First-principles data

When HgCl (I4/mmm) is measured, the volume is 27.35 Å³/atom (diffraction).
Q: What does rev-vdW-DF2 give for HgCl (I4/mmm)?
A: The volume is 27.6 Å³/atom.

Q: What does DFT (LDA) give for Ti3GaC (Cmcm) (-1.6% uniaxial strain along [001])?
A: The density of states within about 0.2 eV of the Fermi level is 0.712 states/eV per atom.

Q: What does rev-vdW-DF2 give for Sr3BaTe4 (P4/mmm)?
A: The lowest optical phonon at the zone centre (negative if imaginary) is 33.25 cm⁻¹.

Q: What does DFT-PBEsol give for Al2GaBN4 (I-4) (-1% equibiaxial strain in (001))?
A: The energy relative to the unstrained cell is 2.176 meV/atom and the mean in-plane stress, positive in tension is -3.523 GPa.

Task: estimate the DFT-PBEsol result for Sr4SeTeS2 (Cmmm).
Answer: volume 29.9 Å³/atom

Task: estimate the DFT-PBEsol result for Ti3Ta2Zr (P4/mmm).
Answer: resistivity times mean free path, ρλ (in the basal plane) 6.738 10⁻¹⁶ Ω m², resistivity times mean free path, ρλ (along c) 9.883 10⁻¹⁶ Ω m², Poisson's ratio (Hill average) 0.390, longitudinal speed of sound in a polycrystal 4.253 km/s, transverse speed of sound in a polycrystal 1.810 km/s and elastic Debye temperature 233.0 K

Task: estimate the DFT-r2SCAN result for LuTaSe4 (P2/c) (-3% uniaxial strain along [010]).
Answer: volume 24.2 Å³/atom

Task: estimate the r2SCAN+D3(BJ)-ATM result for ZrHfSr2O6 (Cm).
Answer: mean electronic relative permittivity 3.704 and long-wavelength refractive index (mean over directions) 1.925

Q: What does r2SCAN+D4 give for RbKAgSb (Ama2)?
A: The mean electron mass is 0.45 m_e.

Task: estimate the DFT-r2SCAN result for Rb2LiBi (Cmcm).
Answer: energy of formation -0.55 eV/atom

Task: estimate the r2SCAN+rVV10 result for Bi4SeTe5 (R-3m) (+1.6% strain applied along the [1-100] axis).
Answer: lowest optical phonon at the zone centre (negative if imaginary) 15.20 cm⁻¹

Task: estimate the AM05 result for Ag4RuTi3 (P4/mmm).
Answer: density of states within about 0.2 eV of the Fermi level 0.848 states/eV per atom, spin polarisation near the Fermi level 3.65 % and largest spin moment on one atom 0.553 μB